Simulation summary

At the DFT-r2SCAN level, orthorhombic metaboric acid (P212121) shows an atomic volume of 7 Å³/atom. Experiment gives HBO2 (P21/c) a volume of 8.79 Å³/atom (183 K, diffraction).